DFT results

* rocksalt InN [Fm-3m, #225]: PET-OMat-S (machine-learned potential) volume 13.1 Å3/atom; vs lab value: InN (P63mc): volume 15.39 Å³/atom (diffraction)
* ordered In0.5Ga0.25Al0.25Sb [Cm, #8]: vdW-DF-C09 volume 32.4 Å3/atom
* ScInAl4N6 [Cm]: DFT (LDA) volume 11.5 Å3/atom
* TiCa2GeO6 [P4/mmm, #123]: DFT (PBEsol) volume 10.9 Å3/atom
* ZrTi2NbN4 [R3m]: DFT (PBEsol) volume 10.2 Å3/atom
* ordered NaTa0.5Nb0.5O3 [C2, #5]: SevenNet-l3i5 (machine-learned potential) volume 14.1 Å3/atom
* ordered Hf0.5Ti0.5O2 [C2/m, #12]: DFT (PBEsol) volume 12.5 Å3/atom
* SeS3 [Im-3m, #229]: PBEsol+D3(BJ) volume 17.2 Å3/atom
* AgAuNb2Sc2 [Cm, #8]: DFT (PBE) volume 19.3 Å3/atom
* ordered Al0.5In0.5Se [P1, #1]: rVV10 volume 27.0 Å3/atom
* AlN: CHGNet 0.3.0 (machine-learned potential) volume 10.6 Å3/atom; vs lab value: volume 10.43 Å³/atom (diffraction)
* SnSiO4 [Cmmm]: DFT (r2SCAN) volume 9.9 Å3/atom
* Heusler FeCo2Ge [Fm-3m]: DFT (PBEsol) volume 11.4 Å3/atom
* Si2GeO6 [C222, #21]: DFT (LDA) volume 14.4 Å3/atom
* Al2NP [P3m1, #156]: DFT (LDA) volume 14.6 Å3/atom
* Pd4Ni2Ge3 [Amm2]: DFT (PBEsol) volume 13.7 Å3/atom
* ordered Sn0.25Ge0.25Si0.5O2 [Pm, #6]: DFT (PBEsol) volume 9.3 Å3/atom
* CdZnAl3GaO8 [P-1]: DFT (PBE) volume 10.6 Å3/atom
* Cu3In2GaS3Se3 [P31m]: DFT (PBEsol) volume 21.8 Å3/atom
* WGe2 [I4/mmm, #139]: DFT (PBE) volume 15.6 Å3/atom
* ordered HfTa0.75Nb0.25Re [P2/m, #10]: SevenNet-0 (machine-learned potential) volume 18.7 Å3/atom
* orthorhombic MgSiO3 perovskite: SevenNet-0+D3(BJ) (machine-learned potential) volume 8.1 Å3/atom; vs lab value: volume 8.14 Å³/atom (298 K, diffraction)
* VTiW2O8 [Cmmm, #65]: DFT (PBE) (remark: doubtful) volume 10.9 Å3/atom
* SnGeSi10 [Pm]: DFT (PBEsol) volume 21.3 Å3/atom